Simulation summary

Task: estimate the B2GP-PLYP-D3(BJ)//ωB97X-D3(BJ) result for the gas-phase dissociative electron attachment e⁻ + SiF2(SMe) → SiF(SMe)⁻ + F (remark: not checked against measurements).
Answer: thermochemical threshold energy at 0 K 4.12 eV

Q: What does ωB97M-V/SMD//B3LYP-D4 with no outer waters give for the aqueous half-reaction [VOF4(OH)]²⁻ + H⁺ + e⁻ ⇌ [VOF4]²⁻ + H2O (remark: this method missed its lab check; the method's mean absolute error on like measurements is 0.49 V)?
A: The standard reduction potential vs SHE is 1.56 V.

Task: estimate the HSE06 ΔSCF on r2SCAN+rVV10 geometries result for an O atom (in C2H5O2; bonded to H and C) of reacted acetic acid (turned into C2H5O2 (with H from the slab, on Si)) on hydrogen-passivated Si(111) surface with one H per outermost Si atom (at a coverage of 0.87/nm²) (remark: other products may be lower).
Answer: core-level O 1s binding energy (from the vacuum level of the adsorbate-free surface, calibrated to one measured line) 537.70 eV

Q: What does r2SCAN with semicore states give for a Zn atom (bonded to 4 O at 1.93 to 2.02 Å) (the higher in coupling of 2 such) in amorphous In-Zn oxide (In:Zn = 1:3) (defect-free, quenched sample 1) (remark: such values missed their lab check; a learned potential made the glass)?
A: The quadrupole coupling C_Q of ⁶⁷Zn is 17.4 MHz.

Q: What does r2SCAN+rVV10 give for SiMe3(NMe2) adsorbed on bare GaAs(110) (undissociated, 0.74 molecules/nm²)?
A: The net Bader charge on the adsorbate is 0.07 e and the vacuum level shift on adsorption is -1.01 eV.

Q: What does r2SCAN-D4//PBE0-D3(BJ) give for the gas-phase reaction [TaH5]2 → 2 TaH5 (remark: not checked against measurements)?
A: The dissociation enthalpy at 298 K is 298.1 kJ/mol.

Task: estimate the RPBE result for V2B3 in Cmcm.
Answer: lattice constant a 3.0574 Å, lattice constant b 18.5053 Å and lattice constant c 2.9958 Å
As measured, it has a = 3.06, b = 18.429, c = 2.984 Å (diffraction, on the paper's own axes).

Task: estimate the r2SCAN+rVV10 result for a free-standing (001) film of 8 cation layers cut from antipolar orthorhombic (Pbca) Hf0.5Zr0.5O2 (indexed on a 10.0 × 5.2 × 5.1 Å cell, Hf and Zr in alternate planes, bare) (remark: the same calculation in HSE06 missed its lab check; the k-mesh can miss a band edge).
Answer: ionisation energy (from the bulk band edge, mean of both faces) 7.33 eV

Task: estimate the ωB97X-D3(BJ) result for the activated complex through which CrO2Cl2 and Zn(C2H5)2 exchange ligands in the gas phase to form CrO2(C2H5)Cl and Zn(C2H5)Cl (on the singlet potential energy surface).
Answer: Zn-Cl distance (forming bond) 2.71 Å and Zn-Cl Mayer bond order (forming bond) 0.16

Q: What does LAK on r2SCAN geometries give for Pb-doped SnO2 (P42/mnm, 6.25% of Sn sites substituted, 1.7×10²¹ cm⁻³) (periodic dopants in charge state q = 0, undoped lattice parameters from r2SCAN, w/o SOC) (remark: not checked against measurements)?
A: The shift of the valence band edge on doping (aligned at the host's cores) is -0.020 eV, the spectral weight kept by the valence band edge is 99 %, the share of the valence band edge on Pb is 0.0 %, the shift of the conduction band edge on doping (aligned at the host's cores) is -0.212 eV, the spectral weight kept by the conduction band edge is 94 % and the share of the conduction band edge on Pb is 11 %.

Task: estimate the r2SCAN+rVV10 result for a slab model of the monoclinic ZrO2 (-111) surface (P21/c, free-standing, 6 cation layers) (bare, doped with 1 Ti for Zr per 44 Å² cell, dopants in the outermost cation layer) (remark: not checked against measurements; the k-mesh can miss a band edge).
Answer: ionisation energy (face near the dopants) 7.05 eV, ionisation energy (far face) 6.85 eV, electron affinity (face near the dopants) 3.52 eV, electron affinity (far face) 3.31 eV and computed band gap (counting any surface states) 3.5 eV

Task: estimate the r2SCAN result for polar orthorhombic Hf0.5Zr0.5O2 (space group 29) with cation-site Y at 6.25% and compensating O vacancies on 1.56% of the O sublattice (Hf15Zr15Y2O63 SQS (one configuration), (001) film, in-plane strain -3% biaxial, single domain, long axis labelled 1, polarization axis labelled 3 with its sense taken from the fluorite parent) (remark: not checked against measurements; functionals disagree widely).
Answer: piezoelectric constant e33 -0.38 C/m²

Q: What does transition-state theory on rev-vdW-DF2//r2SCAN+rVV10 give for the reaction O-H* + Ru(EtCp)2 → O-Ru(EtCp)* + EtCpH (Ru(EtCp)2 = bis(ethylcyclopentadienyl)ruthenium) at a full inhibitor layer of hexamethyldisilazane (bound by SiMe3(NHSiMe3) + H* → SiC3H9* + SiC3H11N; 2.8 per nm²) on amorphous SiO2 with 4.1×10¹⁴ OH/cm² (at a gas pressure of 10 Pa, in a 1.45 nm² simulation cell) (remark: not checked against measurements; from a constrained structure, not a true saddle; one patch of a glass that a learned potential made; the slab has a lower form; with estimated vibrations)?
A: The log10 of the rate constant of the reaction from the adsorbed state in s⁻¹ (250 °C) is -41.8.

Task: estimate the transition-state theory on r2SCAN+rVV10 result for the reaction HfCl4 → HfCl3* + Cl* at a full inhibitor layer of methanesulfonic acid (bound by MeSO3H → CH3SO3* + ½ H2; 5.4 per nm²) on bare Cu(111) (1.48 nm² cell, gas at 10 Pa) (remark: not checked against measurements; an inhibitor lifts off the surface, over an unknown barrier; from a constrained structure, not a true saddle; includes a rearrangement of the surface; the inhibitors move aside, over an unknown barrier; the reference layer relaxed to a lower form; the top may be a constrained point on the way into the layer; with estimated vibrations).
Answer: log10 of the net rate per site in s⁻¹, ignoring competing reactions (150 °C) 4.2, log10 of the net rate per site in s⁻¹, ignoring competing reactions (250 °C) 4.1 and log10 of the net rate per site in s⁻¹, ignoring competing reactions (350 °C) 4.0

Q: What does r2SCAN-D4//ωB97X-D3(BJ) give for gaseous GeBr3I (name: tribromoiodogermane) (remark: not checked against measurements)?
A: The adiabatic ionization energy is 9.54 eV and the adiabatic electron affinity is 2.59 eV.

Task: estimate the optB88-vdW//rev-vdW-DF2 result for MoF5(ads) on Mo(110) (remark: the same calculation in rev-vdW-DF2 missed its lab check on binding energies; some starts fell apart, so it may be short-lived).
Answer: harmonic free energy of adsorption at 10 Pa (200 °C) -2.62 eV, harmonic free energy of adsorption at 10 Pa (300 °C) -2.33 eV and harmonic free energy of adsorption at 10 Pa (400 °C) -2.04 eV

Q: What does RPBE give for PdSi in Pnma (remark: not checked against measurements)?
A: The Schottky defect formation energy per formula unit (defects far apart) is 1.49 eV, the antisite pair formation energy (defects far apart) is 2.85 eV, the Pd Frenkel pair formation energy (defects far apart) is 2.65 eV and the Si Frenkel pair formation energy (defects far apart) is 3.52 eV.

Task: estimate the LDA result for wurtzite AlN doped with Si (18.8% of cation sites), charge-compensated by cation vacancies (6.25% of cation sites) (stress-free, Al36Si9N48 SQS supercell, one configuration, monodomain) (remark: not checked against measurements).
Answer: piezoelectric constant e33 1.66 C/m², piezoelectric constant e31 -0.67 C/m², piezoelectric constant e15 -0.34 C/m² and piezoelectric constant e31,f of a clamped film -1.17 C/m²

Task: estimate the optB88-vdW//rev-vdW-DF2 result for the reaction Ir(C2H4)2(acac)* → Ir(C2H4)(acac)* + C2H4* on Ir(111) (acac: acetylacetonate) (remark: this method puts whole depositions too far uphill).
Answer: reaction energy (each species adsorbed separately) -0.67 eV

Task: estimate the r2SCAN+rVV10 result for a shorted capacitor of polar (Pca21) Hf0.5Zr0.5O2 (111) between Ru(0001) electrodes (6 cation planes thick, ordered alloy, hcp Ru strained to fit the film, abrupt single-domain model, polarization counted from cubic fluorite, with 1 O added for each outermost cation at its top interface, polarized away from the top interface, at the interface that the polarization points away from) (remark: not checked against measurements; the film reconstructed here).
Answer: areal density of contacts from the film's Zr to the electrode's Ru 4.4 per nm², shortest length of contacts from the film's Zr to the electrode's Ru 3.71 Å and mean length of contacts from the film's Zr to the electrode's Ru 3.75 Å

Q: What does r2SCAN ΔSCF give for C on N's site next to a vacancy of B in BN in F-43m (charge -2, atom: N with 3 B at 1.47 to 1.49 Å, 1.7 Å from the defect) (remark: such values missed their lab check)?
A: The core-level N 1s binding-energy shift (relative to the perfect crystal) is -3.54 eV, the initial-state part of the N 1s shift (relative to the perfect crystal) is -3.37 eV and the final-state (screening) part of the N 1s shift (relative to the perfect crystal) is -0.17 eV.

Task: estimate the r2SCAN+rVV10 result for the reaction 2 Sb (top layer) → Sb2(g) + a dimer vacancy (desorption of a group V dimer) at the two atoms of one dimer (bare Sb and bare Sb) on clean Si(001)-2×1 (2.36 nm² cell) (remark: not checked against measurements; its electronic state is in doubt).
Answer: reaction energy (to the separated products) 5.68 eV

Q: What does HSE06-D3(BJ)//r2SCAN+rVV10 give for the reaction SiH2CH3* + H* → SiH2* + CH4(g) (elimination from an adsorbed fragment; the group's CH3 leaves with the other site's H) at two bonded surface atoms (Ge-SiH2CH3 and Ge-H) on otherwise passivated Si(110):H surface (1.25 nm² supercell) (remark: its k-points omit Γ, so the gap may be too wide)?
A: The computed gap of the thin slab with its surface states (before the step) is 2.48 eV, the highest occupied level of the slab (before the step, relative to vacuum) is -5.35 eV, the lowest unoccupied level of the slab (before the step, relative to vacuum) is -2.87 eV and the computed gap of the thin slab with its surface states (at the transition state) is 2.32 eV.

Q: What does LAK + defect scattering theory give for Re_Mo in MoSi2 in I4/mmm (remark: not checked against measurements; only the initial slope, as a whole at.% may add far less; may not be converged with the cell's size)?
A: The residual resistivity in the dilute limit (averaged over directions) is 25.8 μΩ cm per at.%.